First-principles data

1. BiInO₄ (space group No. 65), N on the O site (N_O) (next to 2 Bi and 1 In), 1 in 16: optB86b-vdW calculated gap between filled and empty levels 0.000 eV
2. AgO₄PZn(100) surface (space group No. 82), 10.2 Å film: r2SCAN ionization potential 7.16 eV
3. MgO₆Si₂Sn (space group No. 146): PBEsol+D3(BJ) (remark: doubtful) mean electron effective mass 1.48 electron masses
4. Al₄CoIrRh₂(11-20) surface (space group No. 166), 8.3 Å film: HSE06 (remark: doubtful: it includes the strain energy of another functional's geometry) surface energy 2.16 J/m²
5. 14H-I₂Pb (space group No. 156), nanosheet, 1 layer: HISS calculated band gap 3.52 eV [experiment: I2Pb (R-3m): band gap = 2.98 eV (film, 1 layer, scanning tunnelling spectroscopy)]
6. AlAu₄Ga₃Sr₂ (space group No. 21), In on the Au site (In_Au) (site 3 of 3), 1 in 12: SevenNet-0 (machine-learned potential) substitution energy 0.96 eV
7. CoFeNiPt (space group No. 119): PET-OMat-S (machine-learned potential) shear modulus (Hill average) 81.88 GPa, Young's modulus (Hill average) 204.5 GPa, elastic constant C11 191.6 GPa, elastic constant C12 100.7 GPa, elastic constant C13 107.4 GPa, elastic constant C33 210.3 GPa
8. La6GaSb2 (space group P-62m): SevenNet-l3i5 (machine-learned potential) volume 32.5 Å³ per atom
9. MgO₄Sn₃, nanosheet: HSEsol (remark: doubtful) electron affinity 2.22 eV
10. NiAs-type CuSn (space group No. 194), Ag on the Sn site (Ag_Sn), 1 in 16: HISS density of states within about 0.4 eV of the Fermi level 0.250 states/eV per atom
11. Cs₂O₄RbTc (space group No. 121): r2SCAN (remark: doubtful: the cell and its end members may not have kept one structure) energy of mixing from Cs3TcO4 and Rb3TcO4 in the I-42m structure 16.61 meV/atom
12. PtNiZn3 (space group C2/c): SG4 density of states within about 0.2 eV of the Fermi level 0.301 states/eV per atom